DFT results

## Ge1 Pb1 Si1 Sn1 in I2<sub>1</sub>2<sub>1</sub>2<sub>1</sub>, #24
MS1 results
remark: doubtful: it includes the strain energy of another functional's geometry
formation energy: 0.21 eV/atom

## tin dioxide in P4<sub>2</sub>/nmc, #137
PET-OMat-S (machine-learned potential) results
V/N: 11.9 Å3/atom
measured: SnO2 (P42/mnm): volume = 11.97 Å³/atom (diffraction)